Calculations on cubic LuH$_2$ with vdW-DF-cx yield a lowest optical phonon at the zone centre (negative if imaginary) of 1017 cm⁻¹.
Calculations on PtCuAl3 in P3m1 (on the lattice of NiCuAl3) with PBEsol yield a resistivity times mean free path, ρλ (along c) of 18.27 10⁻¹⁶ Ω m².
Calculations on AlB2-type ZrB2 in P6/mmm with PBEsol yield a density of states within about 0.2 eV of the Fermi level of 0.103 states/eV per atom, a shear modulus (Hill average) of 242.8 GPa, a Young's modulus (Hill average) of 550.5 GPa, an elastic constant C11 of 585.8 GPa, an elastic constant C12 of 58.06 GPa and an elastic constant C13 of 129.5 GPa. In the lab, ZrB2 (P6/mmm) shows a shear modulus of 220 GPa (ceramic), a Young's modulus of 500 GPa (298 K, common value for TiB2, ZrB2 and HfB2), a C11 of 567.8 GPa (single crystal, 300 K), a C12 of 56.9 GPa (single crystal, 300 K) and a C13 of 120.5 GPa (single crystal, 300 K).
Calculations on half-Heusler PtHfGe (+2% (110) biaxial strain, out-of-plane dimension fixed) with MACE-MPA-0 (machine-learned potential) yield an energy relative to the unstrained cell of 16.63 meV/atom and a mean in-plane stress, positive in tension of 6.438 GPa.